Simulation summary

r²SCAN, on the structure from HSE06+D3 predicts that rhombohedral indium monoselenide in R3m, rhombohedral has a r2SCAN electronic dielectric constant ε∞ of 7.61. Measurements on it find an electronic permittivity of 7 (layered, along c, reflectivity).